Calculated properties

1. Mg2PtPd3 [Cmmm]: PET-OMat-S (machine-learned potential) formation energy from the elements -0.59 eV atom⁻¹
2. Eu2H3I [P-3m1]: PBEsol+SOC net spin moment 2.32 μ_B/atom
3. IrNiAg3Pt2 [Cm], using the IrNiCu2Ag3 cell parameters: HSE12 net spin moment 0.29 μ_B/atom
4. MgMn2Hg2Te5 [Cm], FM: r²SCAN formation energy from the elements -0.51 eV atom⁻¹
5. Ni6CuAgGa4 [I4/mmm], (100) biaxial strain, ε_∥ = +3%, ε_⊥ = 0: PET-MAD-S 1.6 (machine-learned potential) strain energy E_s 21.67 meV/atom, average in-plane stress (σ_xx + σ_yy)/2 (tensile > 0) 8.851 GPa
6. BaLa2N2 [I4/mmm]: r²SCAN mean atomic volume 27.1 A^3/atom
7. MnCoNi14 [Amm2]: MACE-MPA-0 (machine-learned potential) mean atomic volume 11.0 A^3/atom
8. Sn2O3H2 [R-3]: rev-vdW-DF2 m_e* 0.31 mₑ
9. Ge2PbC2 [C2/m]: SOGGA (remark: doubtful: it includes the strain energy of another functional's geometry) formation energy from the elements 0.66 eV atom⁻¹
10. MnAgCuAl [F-43m], -1% isotropic strain within the (001) plane: GGA-PBEsol crystallographic density D_x 7.472 g/cm3, mean nearest-neighbour distance 2.635 Å, minimum first-shell coordination distance d_min of Ag 2.635 Å, longest Ag–X distance (X = first-shell neighbor) 2.635 Å, lattice strain perpendicular to the (001) planes 2.022 %
11. ZrTi5Sn2O [Cm]: SevenNet-0 (machine-learned potential) lowest optical-branch frequency at the BZ center (negative for an imaginary mode) 55.48 cm⁻¹
12. W2Ru3Ni [Cm], -2.4% isotropic strain within the (100) plane: PET-MAD-S 1.6 (machine-learned potential) mean atomic volume 13.8 A^3/atom
13. Hg2Cd3Se3Te2 [R3m]: GGA-PBEsol formation energy from the elements -0.34 eV atom⁻¹
14. Ru2IrO6 [P-3m1], +0.8% biaxial strain in the (0001) plane: GGA-PBEsol mean atomic volume 9.4 A^3/atom
15. Ca2SnPbAsP [P4mm], +3% biaxial strain in the (001) plane, other dimensions held: r²SCAN mean nearest-neighbour distance 2.683 Å, minimum first-shell coordination distance d_min of As 2.653 Å, longest As–X distance (X = first-shell neighbor) 3.101 Å
16. YHfNO2 [I212121]: MN15-L m_e* 0.57 mₑ
17. KNbN2 [Fd-3m]: GGA-PBEsol ν_H 0.389, aggregate compressional wave velocity V_P 6.419 km/s, shear sound speed (polycrystalline) 2.733 km/s, Debye temperature derived from elastic moduli 332.2 K
18. MoP2 [Cmc21]: GGA-PBEsol bulk modulus K 191 GPa [expt.: bulk modulus 238 GPa (equation-of-state fit to compression data)]
19. In2ZrBr6 [R-3]: DFT-LDA (remark: doubtful: it includes the strain energy of another functional's geometry) formation energy from the elements -1.48 eV atom⁻¹
20. TaPt3Se8 [C2/m], +1.6% axial strain in the [001] direction: r²SCAN density of states within about 0.4 eV of the Fermi energy 0.272 states/eV per atom
21. Y4SnAsS2 [P2/m]: PET-OMAD-S (machine-learned potential) bulk modulus K 76 GPa
22. Hf4N2AsS [P-6m2]: r²SCAN mean atomic volume 14.7 A^3/atom
23. Nb4Mn4Ni4GaSi3 [P-43m]: r²SCAN (remark: doubtful) bulk modulus K 216 GPa
24. Fr3CuAg2As2 [C2/m]: PET-MAD-S 1.6 (machine-learned potential) bulk modulus K 22 GPa
25. In6AlSb3As4 [R3m]: HSE calculated bandgap 0.00 eV
26. MgCdZnSe3 [P63mc], P = 1.5 GPa: PBEsol+U calculated E_g^dir 1.151 eV
27. InCuO [Cmme], at 2.5 GPa: r²SCAN mean atomic volume 16.3 A^3/atom
28. FeMn3Ni3 [P1], using the FeMn3Pd3 cell parameters: GGA-PBEsol mean nearest-neighbour distance 2.545 Å, Ni-site bond length averaged over the 12 nearest neighbours 2.636 Å
29. Ta2FeIr3 [Cmmm], using the V2FeIr3 cell parameters: TM density of states within about 0.2 eV of the Fermi energy 0.430 states/eV per atom
30. ZnSe [P42/mnm]: GGA-PBEsol m_e* 0.11 mₑ [expt.: ZnSe (F-43m): electron mass 0.13 m_e]
31. Cd5Zn2Se3Te4 [R3m]: GGA-PBEsol bulk modulus K 48 GPa
32. Rh2O3(II)-type Fe2O3 [Pbcn], -2.25% isotropic strain within the (100) plane: vdW-DF2 density of states within about 0.4 eV of the Fermi energy 1.240 states/eV per atom, degree of spin polarisation around E_F -26.17 %, largest atomic spin magnetic moment 3.362 Bohr magnetons [expt.: unstrained Fe2O3 (α, R-3c): ordered moment 4.9 μB (for Fe, 4.2 K)]